HSE12s predicts that Pd4CuAuSn4 in C2/m, no. 12 has an atomic volume of 19.1 Å³ per atom.

HSE06 predicts that Cd4Cu4As3P in I4mm has an atomic volume of 17.7 Å³ per atom.

PBEsol gives Sc2Zr3Zn2 in R3m, no. 160 an atomic volume of 20.0 Å³ per atom.

optB86b-vdW gives Y2LuAlO in P4/mmm (at 10 GPa) an atomic volume of 18.5 Å³ per atom.

PET-OMAD-S (machine-learned potential) predicts that IrO2 in P4_2/mnm, no. 136 (-1% uniaxial strain parallel to [100]) has an atomic volume of 10.5 Å³ per atom. Experimentally, unstrained IrO2 (P42/mnm) has a volume of 10.68 Å³/atom (diffraction).

r2SCAN+SOC predicts that Sc3Zn2Sn in P4/mmm, no. 123 has an atomic volume of 19.8 Å³ per atom.

HSE06 predicts that In3Al2AsSb4 in R3m, no. 160 (at 0.5 gigapascals) has an atomic volume of 31.0 Å³ per atom.

AM05 predicts that TiCu2Al in Fm-3m, no. 225 has an atomic volume of 13.1 Å³ per atom. When TiCu2Al (Fm-3m) is measured, the volume is 13.66 Å³/atom (diffraction).

PBEsol gives Sr2IrH5 in I4mm, no. 107 an atomic volume of 13.5 Å³ per atom.

r2SCAN gives GaP in P4_2/mnm, no. 136 an atomic volume of 21.3 Å³ per atom. When GaP (F-43m) is measured, the volume is 20.24 Å³/atom (diffraction).

HSE06+D3(BJ) gives Pt5S3Se5Te2 in P3m1, no. 156 (under biaxial strain of -3% in the (0001) plane) (remark: doubtful: it relaxed to a cell whose proportions differ from the given one's by over 8%) an atomic volume of 19.1 Å³ per atom.

PBEsol gives NiAlGe in F-43m (at 8 GPa) an atomic volume of 13.8 Å³ per atom.

AM05 gives BaZn3Ga in I4mm, no. 107 an atomic volume of 21.3 Å³ per atom.

EAM (force field) predicts that FeCoPt2 in P4/mmm, no. 123 has an atomic volume of 12.9 Å³ per atom.

MACE-MPA-0+D3(BJ) (machine-learned potential) predicts that chalcopyrite CdGeAs2 has an atomic volume of 25.3 Å³ per atom.

MACE-MPA-0 (machine-learned potential) gives NaTlSe2 in P-6m2, no. 187 an atomic volume of 30.8 Å³ per atom.